Simulation summary

Calculations on Li4NpO5 (space group I4/m) with PBEsol+U yield a largest atomic spin magnetic moment of 1.253 Bohr magnetons.
With HSE06, we obtain for Mg2In4Ga (space group P1) a mean density of states in a window of roughly ±0.4 eV centred on EF of 0.363 states/eV per atom.
Calculations on the (0001) surface of IrCu2 (space group P-3m1) (18.8 Å film) with PBEsol yield a work function Φ of 5.30 eV.
With sX-LDA, we obtain for an atomically thin sheet of scandium sesquiselenide (space group R-3m) (1 layer) a computed electronic band gap of 2.09 eV. Measurements on bulk Sc2Se3 (Fddd) find a band gap of 2.13 eV.
With LDA, we obtain for a W atom occupying a Bi lattice site (W_Bi) in GeBi2Te4 (space group R-3m) (1 in 8) (remark: doubtful: it includes the strain energy of another functional's geometry) a ΔE_sub of 2.70 eV.
With LDA, we obtain for neutral antisite I on the Te sublattice (I_Te) (next to 1 Cr and 2 Te) in CrTe2I (space group C2/m) (24-atom cell, from the pure elements) (remark: doubtful: it includes the strain energy of another functional's geometry) an E_form of -0.05 eV.
With r2SCAN, we obtain for Zr2TiPdNi3As4 (space group P1) a lattice parameter a of 3.795 Å, a cell length b of 6.405 Å and a c lattice constant of 7.300 Å.
Calculations on BaCuO4 (space group P-1) with LAK (remark: doubtful: it includes the strain energy of another functional's geometry) yield a heat of formation of -1.37 eV per atom.
Calculations on Ti8Al2CN3O2 (space group Cm) with HSEsol (remark: doubtful: it includes the strain energy of another functional's geometry) yield a formation energy referenced to the P-6m2 phases of Ti4AlC2O and Ti4AlN2O of -15.40 meV/atom.
Calculations on a (0001) slab of Mg6Rh2Pd (space group P-3m1) (16.9 Å film) with r2SCAN yield a work function Φ of 3.16 eV.
Calculations on Ca2LaAu2 (space group P4/mbm) with PBEsol yield a Voigt–Reuss–Hill shear modulus of 20.30 GPa, a VRH-averaged elastic modulus E of 53.76 GPa, a C11 of 82.18 GPa, a C12 of 46.26 GPa, a C13 of 39.79 GPa and a C33 of 55.32 GPa.
Calculations on a neutral Pt vacancy in Pt6Ga8Si (space group R-3) (30-atom cell) with HSEsol yield a mean density of states in a window of roughly ±0.4 eV centred on EF of 0.218 states/eV per atom.
Calculations on a (100) slab of LaCuAuGe2 (space group I-4m2) (6.4 Å film) with TM yield a work function Φ of 3.93 eV.
With AM05, we obtain for a neutral H interstitial defect (H_i) in HfSnO4 (space group P-421m) (24-atom cell, from the pure elements) (remark: doubtful: it includes the strain energy of another functional's geometry) an E_form of 1.30 eV.
With r2SCAN, we obtain for Sb2Se3 (space group P21/m) a lattice parameter a of 6.795 Å, a cell length b of 4.024 Å and a c lattice constant of 10.99 Å.
With HISS, we obtain for the (010) surface of HgZn3STe3 (space group Amm2) (21.2 Å film) a conduction band minimum below the vacuum level of 4.69 eV.
With PBEsol, we obtain for a (11-20) slab of rhombohedral perovskite LaNiO3 (8.1 Å film) a mean density of states in a window of roughly ±0.2 eV centred on EF of 0.445 states/eV per atom, a spin polarisation near the Fermi level of 17.18 % and a largest atomic spin magnetic moment of 0.528 Bohr magnetons.
Calculations on Al substituting for B in Hf4In2BN (space group P-3m1) (1 in 4) with HSE06 yield a mean density of states in a window of roughly ±0.4 eV centred on EF of 0.351 states/eV per atom.
Calculations on TeO3 (space group R-3c) with r2SCAN (remark: doubtful: two programs disagree under PBEsol) yield a computed electronic band gap of 1.94 eV. Experiment gives it a band gap of 3.25 eV (VF3-type rhombohedral (phase I, beta-TeO3), powder).
Calculations on a neutral Al interstitial in Ba3AlN3 (space group P63/m) (42-atom cell) with PBEsol yield a total magnetic moment per cell of 1 Bohr magnetons and a largest atomic spin magnetic moment of 0.022 Bohr magnetons.
With TPSS, we obtain for BaRh3Ge2 (space group P6/mmm) a mean density of states in a window of roughly ±0.4 eV centred on EF of 0.358 states/eV per atom.
With optB88-vdW, we obtain for Al5AsSe4 (space group Immm) a heat of formation of -0.51 eV per atom.
Calculations on a Sn atom occupying a Ti lattice site (Sn_Ti) (site 1 of 4) in Ti8CN4 (space group P-4m2) (1 in 16) with r2SCAN yield a mean density of states in a window of roughly ±0.4 eV centred on EF of 0.537 states/eV per atom.
Calculations on Zr2Pt2GeSi (space group R3m) with PBEsol yield a bulk modulus K of 163 GPa.